Hg2Zn3S2Te3 (Imm2, orthorhombic), +1% [100] uniaxial strain by HSE06 → cell volume per atom 27.6 Å^3/atom
cesium lead bromide (CsPbBr3) (R-3c, rhombohedral) by PBEsol → cell volume per atom 39.4 Å^3/atom [measured: CsPbBr3 (Pnma): volume 39.83 Å³/atom (diffraction)]
ScPdCdZn (F-43m, cubic) by PBEsol → cell volume per atom 16.9 Å^3/atom
magnesium metastannate (MgSnO3) (P21/m, monoclinic), -2.4% [010] uniaxial strain by PBEsol → cell volume per atom 13.0 Å^3/atom
HfZrNiS4 (Cm, monoclinic), -1% isotropic strain within the (001) plane by PBEsol → cell volume per atom 18.1 Å^3/atom
YCuNiP2 (I-4m2, tetragonal) by PBEsol → cell volume per atom 14.2 Å^3/atom
PdNiSn4 (P4/mmm, tetragonal), at 2 GPa by r²SCAN+rVV10 → cell volume per atom 20.7 Å^3/atom
RbNa2TaSe4 (I-42m, tetragonal), at 8 GPa by optB88-vdW → cell volume per atom 25.0 Å^3/atom